{"formula": "N6 Nb2 Ti3 V1", "sg": "Pmm2", "case": "Sb dopant on a Nb site (site 1 of 2), on 1 of 8 sublattice sites", "xc": "DFT-r2SCAN", "a-axis length [Å]": 3.039, "unit-cell parameter b [Å]": 4.298, "cell parameter along the c axis [Å]": 9.097, "mean distance between the dopant and its 6 nearest neighbours [Å]": 2.142, "volumetric strain based on volume per atom [%]": 1.202}
{"formula": "Cu2 Rb1 S4 V1", "sg": "Ama2", "case": "P dopant on a S site (next to 2 Cu and 1 V), on 1 of 16 sublattice sites", "xc": "DFT-HSE06", "a-axis length [Å]": 7.561, "unit-cell parameter b [Å]": 18.55, "cell parameter along the c axis [Å]": 5.449, "mean distance between the dopant and its 3 nearest neighbours [Å]": 2.253, "volumetric strain based on volume per atom [%]": 0.324}
{"formula": "Cd7HgS6Te2", "sg": "P3m1", "case": "P substituting for S (site 1 of 6), 1 in 18", "xc": "DFT-r2SCAN", "a-axis length [Å]": 4.269, "cell parameter along the c axis [Å]": 28.07, "mean distance between the dopant and its 4 nearest neighbours [Å]": 2.506, "volumetric strain based on volume per atom [%]": -0.166}
{"formula": "L12 TiIr3", "xc": "DFT-r2SCAN", "a-axis length [Å]": 3.858, "observed": "a = 3.858 Å (diffraction)"}
{"formula": "Al4Zr2C5", "sg": "R-3m", "case": "Pb substituting for Zr, 1 in 6", "xc": "DFT-r2SCAN", "a-axis length [Å]": 3.356, "cell parameter along the c axis [Å]": 41.26, "mean distance between the dopant and its 6 nearest neighbours [Å]": 2.481, "volumetric strain based on volume per atom [%]": 1.437}
{"formula": "CaCu2Al", "sg": "R-3m", "xc": "DFT-r2SCAN", "a-axis length [Å]": 4.223, "cell parameter along the c axis [Å]": 14.96}
{"formula": "Co3 Pd1", "sg": "P4/mmm", "xc": "DFT-r2SCAN", "a-axis length [Å]": 2.609, "cell parameter along the c axis [Å]": 7.056}
{"formula": "Al6 Ru1", "sg": "Cmcm", "case": "Mg dopant on a Ru site, on 1 of 4 sublattice sites", "xc": "DFT-r2SCAN", "a-axis length [Å]": 7.562, "unit-cell parameter b [Å]": 6.718, "cell parameter along the c axis [Å]": 8.857, "mean distance between the dopant and its 10 nearest neighbours [Å]": 2.765, "volumetric strain based on volume per atom [%]": 3.546}
{"formula": "In5P4Sb", "sg": "Cm", "xc": "DFT-HSE06", "a-axis length [Å]": 14.12, "unit-cell parameter b [Å]": 4.262, "cell parameter along the c axis [Å]": 10.44, "mass per unit volume [g/cm³]": 4.980, "average nearest-neighbor distance [Å]": 2.579, "conventional unit cell angle β [°]": 119.5}
{"formula": "Al3 Ga1 Y2 Zn4", "sg": "P-4m2", "case": "Hg dopant on a Ga site, on 1 of 4 sublattice sites", "xc": "DFT-r2SCAN", "a-axis length [Å]": 4.131, "cell parameter along the c axis [Å]": 10.76, "mean distance between the dopant and its 4 nearest neighbours [Å]": 2.634, "volumetric strain based on volume per atom [%]": 0.964}
{"formula": "Hf2 N1 Zr1", "sg": "Cmmm", "case": "O dopant on a N site, on 1 of 9 sublattice sites", "xc": "DFT-r2SCAN", "a-axis length [Å]": 4.867, "unit-cell parameter b [Å]": 9.052, "cell parameter along the c axis [Å]": 3.200, "mean distance between the dopant and its 6 nearest neighbours [Å]": 2.283, "volumetric strain based on volume per atom [%]": -0.215}
{"formula": "C5 Hf1 Ta2 V2", "sg": "R3m", "case": "Si dopant on a C site (next to 3 Hf and 3 Ta), on 1 of 20 sublattice sites", "xc": "DFT-r2SCAN", "a-axis length [Å]": 3.136, "cell parameter along the c axis [Å]": 38.05, "mean distance between the dopant and its 6 nearest neighbours [Å]": 2.410, "volumetric strain based on volume per atom [%]": 2.765}
{"formula": "Fe2 Zn20 Zr1", "sg": "Fd-3m", "xc": "DFT-r2SCAN", "a-axis length [Å]": 13.73, "mass per unit volume [g/cm³]": 7.760, "average nearest-neighbor distance [Å]": 2.563, "mean Zr–neighbor distance (16 nearest neighbors) [Å]": 3.016, "observed": "a = 13.941 Å (polycrystal, powder X-ray diffraction)"}
{"formula": "Bi1 Cu3 S4", "sg": "Pmn21", "case": "Sb dopant on a Bi site, on 1 of 4 sublattice sites", "xc": "DFT-r2SCAN", "a-axis length [Å]": 7.608, "unit-cell parameter b [Å]": 6.567, "cell parameter along the c axis [Å]": 6.394, "mean distance between the dopant and its 4 nearest neighbours [Å]": 2.473, "volumetric strain based on volume per atom [%]": -0.982}
{"formula": "GdTaO4", "sg": "P2/c", "case": "Ir substituting for Ta, 1 in 4", "xc": "DFT-PBEsol", "a-axis length [Å]": 5.142, "unit-cell parameter b [Å]": 5.490, "cell parameter along the c axis [Å]": 5.341, "mean distance between the dopant and its 6 nearest neighbours [Å]": 1.982, "volumetric strain based on volume per atom [%]": 0.220}
{"formula": "Cu1 Hf1 Rh1 Zn1", "sg": "F-43m", "xc": "DFT-r2SCAN", "a-axis length [Å]": 6.213, "mass per unit volume [g/cm³]": 11.37, "average nearest-neighbor distance [Å]": 2.690, "shortest interatomic distance [Å]": 2.690}